Crystal & Space group & Case & Method & Remark & Result & measured \\
\hline
Tl$_2$PbGeBr$_6$ & R3, #146 & - & GGA-PBEsol & - & hole mass (harmonic mean over directions) 0.233 m_e; shear modulus (Hill average) 6.02 GPa; Young's modulus (Hill average) 16.61 GPa; elastic constant C11 32.75 GPa; elastic constant C12 22.08 GPa & - \\
SnSiS$_2$Se$_2$ & C2, #5 & - & GGA-PBEsol & - & static dielectric constant 10.0 & - \\
Mo$_4$IrPt$_3$ & Amm2, #38 & - & r2SCAN+SOC & - & volume 15.0 Å³ per atom & - \\
Ti$_2$InN & R$\bar{3}$m, #166 & - & rVV10 & - & density of states within about 0.2 eV of the Fermi level 0.682 states/eV per atom; mean Fermi velocity 2.325 10⁵ m/s & - \\
Ag$_2$AlBS$_4$ & I$\bar{4}$, #82 & - & r²SCAN & - & mean electron effective mass 0.25 electron masses & - \\
ScPt$_2$Pb & Fm$\bar{3}$m, #225 & in the unit cell of ScCo$_2$Pb & rMS-RPBEl & - & density of states within about 0.2 eV of the Fermi level 0.440 states/eV per atom; mean Fermi velocity 7.002 10⁵ m/s & - \\
Ba$_6$BiSb$_2$Br$_3$ & C2/m, #12 & - & rev-vdW-DF2 & doubtful: it includes the strain energy of another functional's geometry & formation energy -1.61 eV per atom & - \\
Zn$_2$SSe & I$\bar{4}$2d, #122 & - & TASK & - & theoretical band gap 3.31 eV & - \\
NiGa$_2$Al$_6$ & P$\bar{6}$2m, #189 & - & r²SCAN & - & volume 15.8 Å³ per atom & - \\
Re$_3$S$_3$Se$_2$Te & P3m1, #156 & - & DFT-LDA & doubtful & volume 18.5 Å³ per atom & - \\
HfCuSn & P$\bar{6}$m2, #187 & - & r2SCAN-L & - & density of states within about 0.2 eV of the Fermi level 0.387 states/eV per atom & - \\
La$_2$Ni$_2$O$_3$N & Fmmm, #69 & - & r²SCAN & - & lowest optical phonon at the zone centre (negative if imaginary) -102.9 cm⁻¹ & - \\
KSrNb$_2$O$_6$ & P4/mmm, #123 & - & GGA-PBEsol & without LO-TO splitting & highest zone-center phonon frequency 760 cm⁻¹ & - \\
V2Pd & P4/nmm & at 2 GPa & PET-OMat-S (machine-learned potential) & - & volume 13.9 Å³ per atom & - \\
Bi$_4$Se$_4$IBr$_3$ & Cm, #8 & - & HSE06+D3(BJ) & - & mean electron effective mass 0.26 electron masses & - \\
boron nitride (BN) & F$\bar{4}$3m, #216 & under biaxial strain of +1% in the (111) plane & GFN1-xTB (tight binding) & - & volume 6.0 Å³ per atom & unstrained BN (F-43m): volume = 5.91 Å³/atom (diffraction) \\